{"compound": "A15 Mo3Ge", "space_group": "Pm-3n", "experiment": "superconducting temperature 1.43 K", "method": "isotropic Eliashberg theory in PBEsol", "superconducting temperature by isotropic Eliashberg theory [K]": 1.1}
{"compound": "monoclinic Nd₂Er₃Te₆", "space_group": "C2/m, monoclinic", "method": "isotropic Eliashberg theory in r2SCAN", "superconducting temperature by isotropic Eliashberg theory [K]": 0.2}
{"compound": "D022 TaNi3", "space_group": "I4/mmm", "method": "isotropic Eliashberg theory in r2SCAN", "superconducting temperature by isotropic Eliashberg theory [K]": 0.0}
{"compound": "orthorhombic Th₃C₂O", "space_group": "Immm, orthorhombic", "method": "isotropic Eliashberg theory in PBEsol", "superconducting temperature by isotropic Eliashberg theory [K]": 2.1}
{"compound": "Cu3AsS4", "space_group": "P-43m", "method": "isotropic Eliashberg theory in r2SCAN", "superconducting temperature by isotropic Eliashberg theory [K]": 0.0}
{"compound": "ZrNb2C3", "space_group": "P-3m1", "method": "isotropic Eliashberg theory in PBEsol", "superconducting temperature by isotropic Eliashberg theory [K]": 5.6}
{"compound": "hcp Cd", "space_group": "P6₃/mmc, hexagonal", "experiment": "superconducting temperature 0.519 K (zero magnetic field, EPT-76 scale)", "method": "isotropic Eliashberg theory in PBEsol", "remark": "relaxed again to a c axis 6% shorter than its try's", "superconducting temperature by isotropic Eliashberg theory [K]": 0.2}
{"compound": "orthorhombic Pr₃GaGe₃", "space_group": "Imm2, orthorhombic", "method": "isotropic Eliashberg theory in r2SCAN", "superconducting temperature by isotropic Eliashberg theory [K]": 0.3}
{"compound": "monoclinic In₃Se₂S₂", "space_group": "C2/m, monoclinic", "method": "isotropic Eliashberg theory in PBEsol", "superconducting temperature by isotropic Eliashberg theory [K]": 0.6}
{"compound": "Y5GaS4", "space_group": "I4/m", "method": "isotropic Eliashberg theory in r2SCAN", "superconducting temperature by isotropic Eliashberg theory [K]": 0.0}
{"compound": "triclinic V₅C₂", "space_group": "P-1, triclinic", "method": "isotropic Eliashberg theory in PBEsol", "superconducting temperature by isotropic Eliashberg theory [K]": 0.2}
{"compound": "monoclinic Y₆C₃Te₂", "space_group": "C2/m, monoclinic", "method": "isotropic Eliashberg theory in PBEsol", "superconducting temperature by isotropic Eliashberg theory [K]": 0.0}